NiTi [P-3] by HSE06 => cell volume per atom 13.4 Å3/atom [measured: volume = 13.66 Å³/atom (diffraction)]
Cd6S2Se3Te [Pm], -1.6% uniaxial strain along [001] by Stillinger-Weber (force field) => E$_{strain}$ 1.926 meV per atom, uniaxial stress σ (positive in tension) -1.408 GPa